Task: estimate the r2SCAN+rVV10 result for a (010) slab of monoclinic SnAu2Se3 (No. 9) (remark: perhaps lowered by a distortion).
Answer: E_surf 0.38 J/m2

Q: What does DFT-r2SCAN give for orthorhombic V3AsO (No. 63)?
A: The largest local moment is 1.62 μ_B, the magnetic polarization J is 0.00 T and the magnitude of the spin polarisation P at the Fermi energy is 0.00 %.

Q: What does r2SCAN+U give for TaMoO4 (Cmmm)?
A: The shear modulus of elasticity is 87 GPa and the Young modulus is 231 GPa.

Task: estimate the DFT-r2SCAN result for orthorhombic Sc4S3 (No. 65).
Answer: compression modulus 93 GPa

Task: estimate the r2SCAN+rVV10 result for triclinic C3S8 (No. 2) (remark: no self-trapped carrier was found).
Answer: STH binding energy 0.00 eV

Task: estimate the DFT-r2SCAN result for a (211) slab of cubic AlIrV6 (No. 200).
Answer: vacuum work function 4.28 eV

Task: estimate the DFT-r2SCAN result for a (011) slab of triclinic OsMo11Si24 (No. 1).
Answer: E_surf 1.77 J/m2

Task: estimate the RPBE result for a (10-10) slab of hexagonal Ga3Pd2Sr (No. 191).
Answer: adsorption energy of atomic hydrogen at the GGA-RPBE level -0.27 eV

Q: What does DFT-r2SCAN give for orthorhombic Co3Li2B2 (No. 55)?
A: The largest local moment is 0.60 μ_B, the magnetic polarization J is 0.00 T, the magnitude of the spin polarisation P at the Fermi energy is 0.00 % and the ferromagnetic stabilization energy relative to the lowest competing magnetic order is -9 meV per magnetic atom.

Q: What does DFT-r2SCAN give for the (103) surface of CoPt5 (P4/mmm)?
A: The H adsorption energy (r2SCAN) is -0.60 eV, the CO adsorption energy (r2SCAN) is -1.907 eV and the ΔE(H*) − ΔE(CO*) computed with r2SCAN is 1.31 eV.

Task: estimate the r2SCAN+rVV10, against HSE06's band edges result for the point defect H_i in wurtzite InP.
Answer: depth of the defect's deepest level from the nearer band edge 0.34 eV, donor ionisation energy (E_C − E_D) 0.34 eV, acceptor level above the VBM 1.13 eV and formation energy of interstitial H⁺ with the Fermi level at the valence band maximum 0.98 eV

Measurements on RhCeGe3 (I4mm) find an ordered moment of 0.45 μB (for Ce, powder neutron diffraction).
Task: estimate the DFT-r2SCAN result for tetragonal RhCeGe3 (No. 107) (remark: the magnetic order is undecided).
Answer: largest local moment 0.96 μ_B, magnetic polarization J 0.00 T, magnitude of the spin polarisation P at the Fermi energy 0.00 % and ferromagnetic stabilization energy relative to the lowest competing magnetic order -3 meV per magnetic atom

Q: What does DFT-r2SCAN give for a (10-14) slab of rhombohedral Al3Fe8 (No. 166)?
A: The vacuum work function is 3.90 eV.

Q: What does DFT-r2SCAN give for orthorhombic Ir2Rh (No. 71)?
A: The magnetic moment per atom is 0.00 μ_B/atom.

Q: What does DFT-r2SCAN give for tetragonal SnPd5Te2 (No. 139)?
A: The shear modulus of elasticity is 28 GPa and the Young modulus is 67 GPa.

Q: What does r2SCAN+rVV10 give for rhombohedral Er4Sb3Se (No. 166)?
A: The density is 8.57 g/cc, the energy relative to competing phases is 12 meV per atom and the N(E_F) is 0.22 per eV per atom.

Task: estimate the r2SCAN+U result for a (103) slab of tetragonal MnNiCuO4 (No. 95) (remark: may be polar).
Answer: E_surf 1.44 J/m2

Task: estimate the DFT-r2SCAN result for the neutral point defect Va_O in tetragonal Ta2NiO6 (No. 136) (at the O-rich extreme).
Answer: defect formation energy 6.08 eV

Q: What does r2SCANh give for monoclinic Ta3Bi8Y4PO28 (No. 10)?
A: The magnetic moment per atom is 0.00 μ_B/atom.

Task: estimate the DFT-HSE06 result for normal spinel Ga2MnO4.
Answer: theoretical E_gap 3.22 eV

Task: estimate the DFT-r2SCAN result for a (211) slab of tetragonal Ga2Mg4Y (No. 136).
Answer: non-dissociative N2 adsorption energy with the r2SCAN functional -0.87 eV

Q: What does DFT-r2SCAN give for interstitial P in Zr6N5 (C2/m)?
A: The binding energy of a single interstitial P atom is 0.36 eV, the effective volume of one added phosphorus atom is 12.9 Å3 and the change in the cell's net magnetic moment due to a single phosphorus interstitial is 0.00 μ_B.

Q: What does DFT-PBEsol give for Nb5Cu (P4/mmm)?
A: The formation enthalpy is 0.04 eV per atom.

Task: estimate the r2SCANh result for monoclinic Zn4Cd4Mg8TeS15 (No. 8).
Answer: volume per atom 22.9 Å³/atom

Task: estimate the DFT-r2SCAN result for monoclinic V3LiO8 (No. 11).
Answer: electron polaron level below the CBM 0.68 eV and electron self-trapping energy 0.21 eV

Q: What does DFT-r2SCAN give for Co5Au3 (Cmmm)?
A: The largest local moment is 2.08 μ_B, the magnetic polarization J is 1.06 T, the magnitude of the spin polarisation P at the Fermi energy is 53 % and the ferromagnetic stabilization energy relative to the lowest competing magnetic order is 76 meV per magnetic atom.

Task: estimate the DFT-HSE06 result for Ba2BiGa11O20 (Cm).
Answer: theoretical E_gap 4.94 eV

Task: estimate the DFT-r2SCAN result for the (100) surface of K3GaS3 (P21/c).
Answer: E_surf 0.21 J/m2

Q: What does DFT-r2SCAN give for orthorhombic Ti2CdO5 (No. 63)?
A: The volume per atom is 12.4 Å³/atom.

Q: What does DFT-r2SCAN give for orthorhombic K2GeOS2 (No. 36)?
A: The compression modulus is 25 GPa.

In the lab, GaBO3 (R-3c) shows a volume of 8.53 Å³/atom (100 K, diffraction).
Task: estimate the DFT-HSE06 result for calcite-type GaBO3 (R-3c).
Answer: volume per atom 8.6 Å³/atom

Task: estimate the DFT-PBEsol result for tetragonal Bi2O2Te (No. 139).
Answer: shear modulus of elasticity 38 GPa and Young modulus 99 GPa